According to r²SCAN, K2PtI4 (P4/mmm) has a volume of 42.6 Å³ per atom.
At the r2SCAN+U level, hexagonal BaFeBO₄ (P6₃) shows a volume of 13.4 Å³ per atom.
At the r²SCAN level, TlBaLaWO6 (F-43m) shows a volume of 16.0 Å³ per atom.
According to r2SCAN+rVV10, BaSnB$_2$Se$_6$ (R-3) has a volume of 27.7 Å³ per atom.
At the r2SCAN+rVV10 level, BaAg$_4$TeSe$_2$ (R-3m) shows a volume of 25.6 Å³ per atom.
At the r2SCAN+U level, FeHf(PO4)2 (C2/m) shows a volume of 12.1 Å³ per atom.
At the r²SCAN level, MoMnSn$_4$ (I422) shows a volume of 20.8 Å³ per atom.
In the lab, MnPt (P4/mmm) shows a volume of 14.66 Å³/atom (diffraction). At the GGA-PBE level, L10 platinum manganese shows a volume of 14.6 Å³ per atom.
At the r2SCAN0 level, Cs$_2$TlScF$_6$ (Fm-3m) shows a volume of 20.4 Å³ per atom.
According to r2SCAN+rVV10, Lu$_2$SnTe$_4$ (P2/c) has a volume of 32.6 Å³ per atom.
In experiments on Nb2CS2 (P-3m1), the volume is 15.82 Å³/atom (diffraction). At the r2SCAN+rVV10 level, 1T-Nb$_2$CS$_2$ shows a volume of 16.1 Å³ per atom.
At the r²SCAN level, Zr$_2$NiAs (P2$_1$/m) shows a volume of 17.6 Å³ per atom.
At the r²SCAN level, lithium molybdenum selenide (Pmna) shows a volume of 22.1 Å³ per atom.
According to r²SCAN, Co$_6$P (P4/mmm) has a volume of 11.1 Å³ per atom.
According to r²SCAN, Ti6AlSnH2 (Fm-3m) has a volume of 13.9 Å³ per atom.
According to r2SCAN+rVV10, MnAs2Se2S2 (C2/c) has a volume of 22.7 Å³ per atom.
According to r²SCAN, NbSn4 (P4/mmm) has a volume of 25.8 Å³ per atom.
At the r2SCAN+U level, Tl4NiOF4 (P4/nmm) shows a volume of 19.9 Å³ per atom.
According to r²SCAN, Ba$_3$Ir$_4$Hg$_4$ (I-43m) has a volume of 26.0 Å³ per atom.
At the r2SCAN+rVV10 level, TaSCl$_3$ (P-1) shows a volume of 25.3 Å³ per atom.
According to r²SCAN, BaPa$_2$O$_6$ (Immm) has a volume of 14.3 Å³ per atom.
According to r²SCAN, Mg4NiS5 (R-3m) has a volume of 16.9 Å³ per atom.
At the r²SCAN level, CuHgSi3As5 (P1) shows a volume of 21.9 Å³ per atom.
At the GGA-PBE level, Li$_5$SiN$_3$ (C2) shows a volume of 9.2 Å³ per atom.
In the lab, LaTe (Fm-3m) shows a volume of 33.11 Å³/atom (diffraction). At the r2SCAN+rVV10 level, rock-salt LaTe (Fm-3m) shows a volume of 33.8 Å³ per atom.
At the r2SCAN+rVV10 level, CsTlPbO4 (P2/m) shows a volume of 19.9 Å³ per atom.
According to r²SCAN, Li$_2$RaEuH$_6$ (P4/mmm) has a volume of 12.1 Å³ per atom.
According to r²SCAN, NaCr$_2$F$_6$ (Pmn2$_1$) has a volume of 12.7 Å³ per atom.
According to r2SCAN+rVV10, CeOBr$_2$ (P6$_3$/mmc) has a volume of 23.5 Å³ per atom.
In experiments on TlReO4 (P21/c), the volume is 18.22 Å³/atom (diffraction). At the HSE level, thallium(I) perrhenate (I4$_1$/a) (nonmagnetic calculation) shows a volume of 19.5 Å³ per atom.
According to vdW-DF-cx, Rb$_2$Li$_2$PtSe$_3$ (Immm) has a volume of 26.2 Å³ per atom.
According to r²SCAN, Lu$_2$MgSe$_4$ (Cmmm) has a volume of 24.9 Å³ per atom.